NaMn<sub>2</sub>SbTe (I4<sub>1</sub>md); r2SCAN+rVV10; ρ: 4.73 g/cm^3; energy above the lowest-energy combination of other phases: 40 meV/atom; cohesive energy: 3.20 eV/atom
Ba2EuTaO6 (R-3); the Hubbard-I limit (on PBEsol, with multiplets scaled to measurement); energy to transfer an electron from the filled bands into the 4f shell: 3.32 eV; valency of the lanthanide ion within Hubbard-I: 3
Cu<sub>5</sub>F<sub>14</sub> (P-1); DFT (r2SCAN); ΔE<sub>f</sub>: -1.69 eV/atom
Eu<sub>2</sub>H<sub>3</sub>S<sub>3</sub>Cl (Pm); r2SCAN+rVV10; largest site-resolved magnetic moment: 6.84 μ_B; volume magnetization μ<sub>0M</sub>: 0.88 T; energy gain of the FM state over the most stable alternative spin configuration: 2 meV per magnetic atom
NbS (niobium monosulfide) (P6<sub>3</sub>mc); DFT (PBE); ΔE<sub>f</sub>: -0.96 eV/atom
Ti<sub>2</sub>CrC<sub>3</sub> (P-3m1); DFT (r2SCAN); largest site-resolved magnetic moment: 1.59 μ_B; volume magnetization μ<sub>0M</sub>: 0.00 T; absolute value of the spin polarization at E<sub>F</sub>: 0.0 %; energy gain of the FM state over the most stable alternative spin configuration: -6 meV per magnetic atom
MgCuGe (Pnma); DFT (r2SCAN); magnetization M: 0.00 μB/atom
KNi2GeO6 (Cmcm); r2SCAN+rVV10 (remark: the magnetic order is undecided); magnetization M: 0.10 μB/atom
ThFeP<sub>2</sub> (P4/nmm); DFT (r2SCAN); V/N: 18.1 Å3/atom
Li<sub>2</sub>RhF<sub>7</sub> (C2/c); DFT (r2SCAN); largest site-resolved magnetic moment: 0.98 μ_B; volume magnetization μ<sub>0M</sub>: 0.00 T; energy gain of the FM state over the most stable alternative spin configuration: -2 meV per magnetic atom
Cu<sub>2</sub>AlCrO<sub>4</sub> (R-3m); r2SCAN+U; calculated minimum direct band gap: 2.36 eV; vs measured: Cu2AlCrO4 (alloy, R-3m): smallest direct gap 3.17 eV (film, transmittance)
ZrCo<sub>2</sub>B (R-3m); DFT (PBE); shear modulus: 40 GPa; tensile modulus: 111 GPa